trigonal Hf<sub>2</sub>VS<sub>3</sub>Se<sub>3</sub> (space group P3m1, #156) was studied in rVV10, where its largest atomic spin magnetic moment equals 1.248 μB.

Within DFT (r2SCAN), rhombohedral Cd<sub>2</sub>Be<sub>3</sub>S<sub>2</sub>Te<sub>3</sub> (space group R3m, #160) is found to have a lowest optical phonon frequency at Γ (imaginary shown as negative) of 29.10 cm⁻¹.

Within GW (G₀W₀@PBE), rhombohedral SrNiF<sub>6</sub> (space group R-3, #148) is found to have a calculated direct band gap of 4.723 eV.

Within DFT-PBEsol, BaWF6 (space group R-3m) (remark: doubtful: it relaxed to a cell whose proportions differ from the given one's by over 8%) is found to have a modulus of rigidity (Hill average) of 16.96 GPa, a VRH-averaged elastic modulus E of 46.20 GPa, a C11 of 85.06 GPa, a C12 of 42.94 GPa, a C13 of 40.14 GPa and a C33 of 86.43 GPa.

rhombohedral CdZn<sub>3</sub>SiO<sub>6</sub> (space group R3m, #160) was studied in DFT-PBEsol, where its directionally averaged hole effective mass (harmonic mean) equals 0.414 mₑ.

GaSb (space group P42/mnm) was studied in DFT (r2SCAN) (remark: without LO-TO splitting), where its highest-frequency Γ mode without LO–TO splitting equals 234 cm⁻¹. As measured, GaSb (F-43m) has a highest zone-centre phonon of 226 cm⁻¹ (by Raman scattering, on a bulk sample).

cubic ZrPd<sub>2</sub>Al (space group Fm-3m, #225) (at the lattice parameters of ZrPd<sub>2</sub>In) was studied in DFT-PBEsol, where its lowest optical phonon frequency at Γ (imaginary shown as negative) equals 40.31 cm⁻¹.

tetragonal Ga<sub>4</sub>AlN<sub>4</sub>As (space group I-4m2, #119) (under 5 GPa) was studied in HSE12, where its calculated bandgap energy equals 0.00 eV.

stannite-type Cu<sub>2</sub>CdSiTe<sub>4</sub> (+2% equibiaxial strain in (110)) was studied in DFT-PBEsol (remark: without LO-TO splitting), where its highest-frequency Γ mode without LO–TO splitting equals 338 cm⁻¹.

Within PET-OMat-S (machine-learned potential), orthorhombic Gd<sub>3</sub>C (space group Immm, #71) is found to have a heat of formation of -0.15 eV/atom.

Within DFT (r2SCAN), orthorhombic BaSr<sub>3</sub>ZnAu (space group Pmm2, #25) is found to have an avg. distance from Ba to its 4 NNs of 3.400 Å.

Within DFT-PBEsol, monoclinic Sc<sub>6</sub>In<sub>3</sub>P<sub>2</sub>N (space group C2/m, #12) is found to have an aggregate compressional wave velocity V<sub>P</sub> of 5.347 km/s, a v<sub>t</sub> (polycrystal) of 3.005 km/s and an elastic-constant Debye temperature T<sub>D</sub> of 368.3 K.